Computed values

Crystal  Space group  observed  Functional  Remark  Result
Ca4AsSbO  I4mm  -  GGA-PBE  doubtful  average ε_∞ 9.066; long-wavelength refractive index n_∞ averaged over polarisation directions 3.011
CsRbCl2  P4/mmm  -  GGA-PBEsol  -  average ε_∞ 2.447; long-wavelength refractive index n_∞ averaged over polarisation directions 1.564; birefringence (n_e − n_o) 0.000
YInHf2O7  C2  -  GGA-PBEsol  -  average ε_∞ 3.813; long-wavelength refractive index n_∞ averaged over polarisation directions 1.953
rutile MgF2  P42/mnm  electronic permittivity 1.91 (rutile), refractive index 1.38 (tetragonal, anisotropic), size of the birefringence 0.012 (single crystal, at 589.3 nm)  GGA-PBEsol  -  average ε_∞ 2.040; long-wavelength refractive index n_∞ averaged over polarisation directions 1.428; birefringence (n_e − n_o) 0.013
ordered BeZn0.5Cd1.5Te3  P1  -  GGA-PBEsol  -  average ε_∞ 8.525; long-wavelength refractive index n_∞ averaged over polarisation directions 2.920
magnesium metagermanate  C2/m  MgGeO3 (phase not stated): refractive index 1.759 (at 589 nm, greatest principal value)  GGA-PBEsol  -  average ε_∞ 3.426; long-wavelength refractive index n_∞ averaged over polarisation directions 1.851
B1 aluminum nitride  -  AlN (P63mc): electronic permittivity 4.6, refractive index 2.15 (infrared)  GGA-PBEsol  -  average ε_∞ 5.153; long-wavelength refractive index n_∞ averaged over polarisation directions 2.270; birefringence (n_e − n_o) 0.000
Ga2AlN3  Cm  -  r²SCAN+D3(BJ)  -  average ε_∞ 4.933; long-wavelength refractive index n_∞ averaged over polarisation directions 2.221
Mg3ZnS3O  Amm2  -  GGA-PBEsol  -  average ε_∞ 5.410; long-wavelength refractive index n_∞ averaged over polarisation directions 2.326
B2AsN  Cm  -  GGA-PBEsol  -  average ε_∞ 8.451; long-wavelength refractive index n_∞ averaged over polarisation directions 2.907
YLuO3  C2/m  -  r²SCAN+D3(BJ)-ATM  -  average ε_∞ 4.166; long-wavelength refractive index n_∞ averaged over polarisation directions 2.041
CsKAgSbCl6  F-43m  -  GGA-PBEsol  -  average ε_∞ 4.798; long-wavelength refractive index n_∞ averaged over polarisation directions 2.191; birefringence (n_e − n_o) 0.000
ordered GaTe0.25Se0.75  P3m1  -  r²SCAN+D3(BJ)-ATM  doubtful  average ε_∞ 7.690
Ba2TiSnO6  Fm-3m  -  GGA-PBEsol  -  average ε_∞ 5.332; long-wavelength refractive index n_∞ averaged over polarisation directions 2.309; birefringence (n_e − n_o) 0.000
NaCl-type sodium hydride  -  -  r²SCAN+D3(BJ)-ATM  -  average ε_∞ 2.886
cubic strontium stannate  -  -  GGA-PBE  doubtful  average ε_∞ 4.394
barium iodide  Pnma  -  DFT-LDA  -  average ε_∞ 4.793; long-wavelength refractive index n_∞ averaged over polarisation directions 2.189
LiF  Fm-3m  electronic permittivity 1.9 (cubic), refractive index 1.39 (average index)  GGA-PBE  -  average ε_∞ 2.049; long-wavelength refractive index n_∞ averaged over polarisation directions 1.431; birefringence (n_e − n_o) 0.000
Na3SbSeS3  R3m  -  r²SCAN  -  average ε_∞ 4.545; long-wavelength refractive index n_∞ averaged over polarisation directions 2.132
HfZrP2I2  Pm  -  PBE+D3(BJ)  -  average ε_∞ 11.91; long-wavelength refractive index n_∞ averaged over polarisation directions 3.451
PbTiO3  R3m  PbTiO3 (P4mm): electronic permittivity 6.25, refractive index 2.668 (ceramic, at 633 nm)  GGA-PBEsol  -  average ε_∞ 7.634; long-wavelength refractive index n_∞ averaged over polarisation directions 2.763; birefringence (n_e − n_o) -0.155
Y3InN4  Pmmm  -  GGA-PBEsol  doubtful  average ε_∞ 10.49
ReO3-type scandium fluoride  -  refractive index 1.401 (at 589 nm, only one index listed)  DFT-LDA  -  average ε_∞ 2.262; long-wavelength refractive index n_∞ averaged over polarisation directions 1.504; birefringence (n_e − n_o) 0.000
Zr2SnPtS8  C2/m  -  GGA-PBE  doubtful  average ε_∞ 9.707
Sn2ZrTiO6  R3m  -  GGA-PBEsol  -  average ε_∞ 6.909; long-wavelength refractive index n_∞ averaged over polarisation directions 2.629; birefringence (n_e − n_o) -0.177
akimotoite (magnesium metasilicate)  -  MgSiO3 (Pbca): electronic permittivity 2.76 (along a, 60 K, polarised infrared reflectance); MgSiO3 (clinoenstatite): refractive index 1.66 (at 589 nm, single listed index); MgSiO3 (enstatite, Pbca): size of the birefringence 0.009 (single crystal, at 589 nm, natural mineral, gamma minus alpha)  DFT-LDA  -  average ε_∞ 3.125; long-wavelength refractive index n_∞ averaged over polarisation directions 1.768; birefringence (n_e − n_o) -0.035
ordered Cs0.5Rb0.5Cl0.5I0.5  Cmm2  -  GGA-PBEsol  -  average ε_∞ 3.196
calcium chloride  Fm-3m  CaCl2 (hydrophilite, Pnnm): refractive index 1.605 (at 589 nm)  GGA-PBEsol  -  average ε_∞ 3.221; long-wavelength refractive index n_∞ averaged over polarisation directions 1.795; birefringence (n_e − n_o) 0.000
ordered ZrGe0.5Si0.5O4  I-4  -  GGA-PBEsol  -  average ε_∞ 4.759; long-wavelength refractive index n_∞ averaged over polarisation directions 2.181; birefringence (n_e − n_o) -0.037
Sr2ScTaO6  Fm-3m  -  GGA-PBEsol  -  average ε_∞ 4.744; long-wavelength refractive index n_∞ averaged over polarisation directions 2.178; birefringence (n_e − n_o) 0.000
InBN2  P3m1  -  GGA-PBE  doubtful  average ε_∞ 8.578; long-wavelength refractive index n_∞ averaged over polarisation directions 2.929
ordered K0.5Na2.5AuO  I4/mmm  -  GGA-PBEsol  doubtful  average ε_∞ 5.919